{"compound": "CuKNa2O2", "space_group": "I4/mmm", "method": "SOGGA", "formation energy [eV per atom]": -1.06}
{"compound": "GaAlSe2", "space_group": "Pnma", "method": "MS2", "remark": "doubtful: it includes the strain energy of another functional's geometry", "formation energy [eV per atom]": -0.65}
{"compound": "Mo2O8PbSn", "space_group": "P21", "method": "PBEsol", "formation energy [eV per atom]": -1.81}
{"compound": "CuHfSc", "space_group": "P4/mmm", "method": "PBEsol", "formation energy [eV per atom]": -0.09}
{"compound": "Cd2Cu2MgSr", "space_group": "P-3m1", "method": "HSE06", "formation energy [eV per atom]": -0.14}
{"compound": "Nb3Rh", "space_group": "Fm-3m", "method": "LDA", "formation energy [eV per atom]": -0.22}
{"compound": "AgBa2CuSb2", "space_group": "P-6m2", "method": "r²SCAN", "formation energy [eV per atom]": -0.87}
{"compound": "SiTi6Zn", "space_group": "P-6m2", "method": "r²SCAN", "formation energy [eV per atom]": -0.32}
{"compound": "ordered AlAs0.5Sb0.5", "space_group": "R3m", "method": "vdW-DF-cx", "remark": "doubtful: it includes the strain energy of another functional's geometry", "formation energy [eV per atom]": -0.28}
{"compound": "BiCaTe3", "space_group": "C2/m", "method": "HSE06", "remark": "doubtful: it relaxed to a cell whose proportions differ from the given one's by over 8%", "formation energy [eV per atom]": -0.70}
{"compound": "Ca2O5I", "space_group": "C2", "method": "r²SCAN", "formation energy [eV per atom]": -1.84}
{"compound": "AlIn3P3Sb", "space_group": "R3m", "method": "HSE06", "formation energy [eV per atom]": -0.29}
{"compound": "H3LiNi", "space_group": "Pm-3m", "method": "PBEsol", "formation energy [eV per atom]": -0.31}
{"compound": "AsIn3P2", "space_group": "P3m1", "method": "HSE06", "remark": "doubtful: it includes the strain energy of another functional's geometry", "formation energy [eV per atom]": -0.34}
{"compound": "B4Nb2V", "space_group": "Immm", "method": "PET-OMAD-S (machine-learned potential)", "formation energy [eV per atom]": -0.80}
{"compound": "cubic potassium hexahydridosilicate", "space_group": "Fm-3m", "method": "r²SCAN", "formation energy [eV per atom]": -0.25}
{"compound": "FeGeNi2", "space_group": "Fm-3m", "method": "HSE06", "formation energy [eV per atom]": -0.26, "observed": "FeGeNi2 (alloy, Pm-3m): formation enthalpy -103.2 kJ/mol, or -0.2674 eV/atom (high-temperature direct reaction calorimetry)"}
{"compound": "N3PSr4", "space_group": "Cm", "method": "r²SCAN", "formation energy [eV per atom]": -0.72}
{"compound": "FeGa5Sc", "space_group": "P4/mmm", "method": "HSE06", "formation energy [eV per atom]": -0.21}
{"compound": "Cl4Pb5Si2Sr", "space_group": "C2/m", "method": "HSE06", "formation energy [eV per atom]": -0.63}
{"compound": "Al5InP6", "space_group": "P3m1", "method": "LDA", "remark": "doubtful: it includes the strain energy of another functional's geometry", "formation energy [eV per atom]": -0.54}
{"compound": "Ge3S4Te2", "space_group": "P-3m1", "method": "N12", "remark": "doubtful: it includes the strain energy of another functional's geometry", "formation energy [eV per atom]": -0.02}
{"compound": "CdPb2SeTe2", "space_group": "Imm2", "method": "HSE06", "formation energy [eV per atom]": -0.47}
{"compound": "FeNi2Se4", "space_group": "C2/m", "method": "PBEsol", "remark": "doubtful: it relaxed to a cell whose proportions differ from the given one's by over 8%", "formation energy [eV per atom]": -0.32}